First-principles data

Al2 Fe1 La1 O6 (R32); PBE (remark: not the ground state); V/N 10.4 Å³/atom
Co4HfZrSi4 (Cmmm), -1.5% biaxial strain in the (001) plane; PET-OMat-S (machine-learned potential); V/N 13.2 Å³/atom
Ge1 Pt4 V1 (P-6m2), (0001) in-plane biaxial strain of -1.2%; r2SCAN; V/N 15.0 Å³/atom
As2 Mn1 O4 (P42/mbc); PBE+U; V/N 16.1 Å³/atom
ordered BaZr0.5Ti0.5O3 (P4/mmm), uniaxial strain ε = +0.8% along [001]; PET-OMAD-S (machine-learned potential); V/N 13.6 Å³/atom
Bi1 In1 Se8 Ta2 (P2), under an applied pressure of 0.5 GPa; MACE-MPA-0+D3(BJ) (machine-learned potential); V/N 24.3 Å³/atom
antiperovskite Sr3PbO (Pm-3m); revPBE+D3(BJ); V/N 27.3 Å³/atom [measured: volume 27.32 Å³/atom (diffraction)]
Cu2 O3 Pb1 (Cmmm); PET-OMat-S (machine-learned potential); V/N 14.0 Å³/atom
AlSb (aluminum antimonide) (I-4m2); PBE; V/N 23.6 Å³/atom [measured: AlSb (F-43m): volume 28.86 Å³/atom (diffraction)]
cubic perovskite lanthanum cobaltite, under an applied pressure of 5 GPa; MACE-MPA-0 (machine-learned potential); V/N 11.3 Å³/atom [measured: LaCoO3 (Pm-3m) at ambient pressure: volume 11.15 Å³/atom (diffraction)]
KBe2BO3F2 (R32), +1.6% uniaxial strain along [11-20]; PET-OMat-S (machine-learned potential); V/N 12.6 Å³/atom [measured: unstrained KBe2BO3F2 (R32): volume 11.78 Å³/atom (diffraction)]
B1 Si2 Ti6 (P-62m), (0001) in-plane biaxial strain of +3%; PBE; V/N 15.2 Å³/atom [measured: unstrained B1 Si2 Ti6 (P-62m): volume 14.86 Å³/atom (diffraction)]
ordered In0.5Ga0.5As (P3m1), (0001) in-plane biaxial strain of -1.5%; LDA; V/N 24.2 Å³/atom
Ag2 Bi1 Ga1 O4 (P-3m1); PBEsol; V/N 14.6 Å³/atom
Mn2 S4 Sn1 (Cmmm), (001) in-plane biaxial strain of +2.4%; PBEsol; V/N 19.5 Å³/atom
Cu1 Nb1 (P-6m2); r2SCAN; V/N 15.1 Å³/atom